| Crystal | Symmetry | System | Method | Remark | Result | lab value |
|---|---|---|---|---|---|---|
| ordered Ge0.375Si0.625 | Pmm2, orthorhombic | - | DFT-PBEsol | - | a-axis length 3.911 Å; b-axis lattice constant 7.818 Å; c-axis length 5.522 Å; mass per unit volume 3.524 g/cm^3; average nearest-neighbour interatomic distance 2.380 Å; shortest Ge–neighbor distance in the first coordination shell 2.399 Å | - |
| SnGe2N4 | Imma, orthorhombic | - | DFT (LDA) | - | hole conductivity effective mass (directional harmonic mean) 0.737 m_0 | - |
| InGaAl2P4 | P-4m2 | - | PET-MAD-S 1.6 (machine-learned potential) | - | ΔHf -0.58 eV/atom | - |
| WZ AlAs | - | on the lattice of GaAs | HSE06+D3(BJ) | - | calculated band gap 2.39 eV | unstrained AlAs (zinc blende, F-43m): band gap 2.1 eV (photoresponse of surface barrier contact) |
| Si3GeSn2 | Imm2, orthorhombic | +1.6% uniaxial strain along [001] | DFT (r2SCAN) | doubtful: the average over energy may be far from the value at the Fermi level itself, and can even change the other way | electronic density of states near the Fermi level (within about 0.2 eV) 0.040 states/eV per atom | - |
| ZnSnO3 | R3m, rhombohedral | +2.4% biaxial strain in the (0001) plane | r2SCAN+rVV10 | - | strain-induced change in total energy 9.379 meV/atom; avg. in-plane stress (+ = tension) 5.476 GPa | - |
| TaSiC2 | P3m1, trigonal | - | PW91 | doubtful: it includes the strain energy of another functional's geometry | ΔHf -0.05 eV/atom | - |
| ZrTiS4 | P-4m2 | - | PBE0 | - | calculated minimum direct band gap 1.917 eV | - |
| Hf2Ti2CN3 | Cm, monoclinic | +1.6% biaxial strain in the (001) plane | PET-MAD-S 1.6 (machine-learned potential) | - | strain-induced change in total energy 8.757 meV/atom; avg. in-plane stress (+ = tension) 7.800 GPa | - |
| rutile TiO2 | P42/mnm, tetragonal | - | DFT-PBEsol | doubtful | static k value 447.7 | static permittivity 85 (rutile, ceramic) |
| ordered W0.5Mo0.5 | Cmme, orthorhombic | - | DFT-PBE | - | electronic density of states near the Fermi level (within about 0.2 eV) 0.548 states/eV per atom; average Fermi velocity 7.399 10⁵ m/s | - |
| Bi2Fe4O9 | P21/c, monoclinic | - | PBE+U | - | ΔHf -1.68 eV/atom | - |
| GaSb | - | - | RPBE+D3 | - | isotropic shear modulus μ (Hill approximation) 29.52 GPa; Hill Young's modulus EH 73.62 GPa; stiffness matrix element C11 75.53 GPa; stiffness matrix element C12 34.94 GPa; stiffness matrix element C44 37.96 GPa; ν_VRH 0.247 | shear modulus 34.2 GPa (isotropic average of measured elastic constants), Young's modulus 76 GPa (sphalerite), C11 88.34 GPa (cubic), C12 40.2 GPa (zincblende, 300 K), C44 43.22 GPa (cubic), Poisson's ratio 0.248 (isotropic average of measured elastic constants) |
| ordered MgSn0.5Ge0.5N2 | Pc, monoclinic | - | PBE+D3 | - | calculated band gap 1.89 eV | - |
| In2Ga3P5 | R3m | at 4 GPa | DFT-PBEsol | without LO-TO splitting | maximum zone-center phonon frequency (no LO-TO splitting) 395 cm-1 | - |
| ZnIn2O4 | Pnma, orthorhombic | +2.4% uniaxial strain along [100] | MACE-MPA-0 (machine-learned potential) | - | average volume per atom 13.6 Å³ per atom | - |
| cuprokalininite (CuCr2S4) | - | at 1.5 GPa | DFT-PBEsol | - | a-axis length 9.654 Å; mass per unit volume 4.367 g/cm^3; average nearest-neighbour interatomic distance 2.252 Å; average distance from the Cr site to its 6 nearest neighbors 2.344 Å | CuCr2S4 (spinel, Fd-3m) at ambient pressure: a = 9.822 Å (X-ray diffraction) |
| CeTi2Ga2Sb | P4mm, tetragonal | at 1 GPa | DFT-PBE | - | average volume per atom 21.3 Å³ per atom | - |
| HfPtSe2Te2 | P2/m, monoclinic | - | hybrid DFT (HSE06) | - | calculated band gap 0.00 eV | - |
| ordered Ba0.5Ca0.5ZrO3 | P4/mmm, tetragonal | on the lattice of BaSrZr2O6 | PBE0@PBE | - | calculated band gap 5.76 eV | - |
| ScN | F-43m, cubic | on the lattice of GaN | DFT-PBE | - | calculated band gap 2.36 eV | unstrained ScN (rock salt, Fm-3m): band gap 1.2 eV (ARPES) |
| HfZr2V2N5 | R-3m, rhombohedral | +4.5% biaxial strain in the (11-20) plane | DFT-PBEsol | - | c-axis length 38.78 Å; mass per unit volume 8.030 g/cm^3; average nearest-neighbour interatomic distance 2.172 Å; shortest V–neighbor distance in the first coordination shell 2.093 Å; largest V–ligand distance in the first coordination shell 2.315 Å; out-of-plane strain normal to (11-20) -2.920 % | - |
| Mn3SnN | R-3m | - | hybrid DFT (HSE06) | - | highest spin magnetic moment among all atomic sites 3.308 μ_B | Mn3SnN (T1 tetragonal (c/a > 1)): ordered moment 3.5 μB (for Mn, Mn(III) site, approximate, preliminary data, neutron diffraction) |
| simple cubic As | - | - | DFT (r2SCAN) | - | electronic density of states near the Fermi level (within about 0.2 eV) 0.399 states/eV per atom; average Fermi velocity 16.43 10⁵ m/s | - |